Simulation summary

formula & symmetry & case & functional & remark & V/N [Å3/atom] & lab value \\
\hline
Li3BiTe4 & Cmmm & - & DFT (PBEsol) & - & 25.5 & - \\
Ba2TlSbO6 & I4/m & at 8 GPa & DFT (PBEsol) & - & 14.0 & - \\
calcium fluoride (CaF2) & Fm-3m & - & PET-MAD-S 1.6 (machine-learned potential) & - & 13.5 & volume 13.50 Å³/atom (100 K, diffraction) \\
LaH2Br & R-3m & at 1.5 GPa & r²SCAN+D3(BJ) & - & 17.8 & - \\
3R-molybdenum disulfide & R3m & - & SevenNet-0+D3(BJ) (machine-learned potential) & - & 17.1 & volume 17.68 Å³/atom (diffraction) \\
ZnTl2SiP4 & I-42m & - & MACE-MPA-0+D3(BJ) (machine-learned potential) & - & 22.6 & - \\
IrPtCuAl & F-43m & - & SCAN & - & 13.0 & - \\
Ag2ZnSnS2Se2 & Fmm2 & - & PET-OMat-S (machine-learned potential) & - & 25.3 & - \\
Na3HgF6 & R3 & - & HSE06 hybrid DFT & - & 14.7 & - \\
LuSc3S4F4 & I4mm & - & SevenNet-0+D3(BJ) (machine-learned potential) & - & 14.1 & - \\
KLaO2 & R-3m & at 2.5 GPa & r2SCAN meta-GGA & - & 17.9 & KLaO2 (R-3m) at ambient pressure: volume 18.49 Å³/atom (diffraction) \\
BeZn3TeS3 & Cm & - & r2SCAN meta-GGA & - & 20.1 & - \\
cesium aluminum molybdate (CsAlMo2O8) & P-3m1 & - & LC-ωPBE & - & 18.4 & volume 17.87 Å³/atom (diffraction) \\
TiCo2Al2 & I4/mmm & at 2 GPa & HSE06 hybrid DFT & doubtful: it relaxed to a cell whose proportions differ from the given one's by over 8% & 13.7 & - \\
NaCuHgSnSSe3 & P1 & - & PET-MAD-S 1.6 (machine-learned potential) & - & 26.5 & - \\
Cu3Au-type MnPt3 & - & -1.6% biaxial strain in the (110) plane & PET-OMat-S (machine-learned potential) & - & 14.8 & unstrained MnPt3 (Pm-3m): volume 14.83 Å³/atom (diffraction) \\
AlB2-type ZrB2 & P6/mmm & - & BEEF-vdW & - & 10.3 & volume 10.18 Å³/atom (diffraction) \\
I2Br & C2 & +2% uniaxial strain along [010] & HSE06+D3 & doubtful: it relaxed to a cell whose proportions differ from the given one's by over 8% & 45.8 & - \\
VW2B2 & P4/mbm & - & DFT-LDA & - & 10.6 & - \\
Mg4Cd2TeSe5 & P1 & -1% uniaxial strain along [001] & r2SCAN meta-GGA & - & 28.1 & - \\
full-Heusler MnPd2Ge & - & - & optPBE-vdW & - & 15.2 & - \\
IrPt3Rh4 & R-3m & at 4.5 GPa & optB88-vdW & - & 14.6 & - \\
aluminum monoselenide (AlSe) & P6_3/mmc & - & r²SCAN+D3(BJ) & - & 19.8 & - \\
ZnY2 & P4/mmm & - & DFT (PBEsol) & - & 24.9 & - \\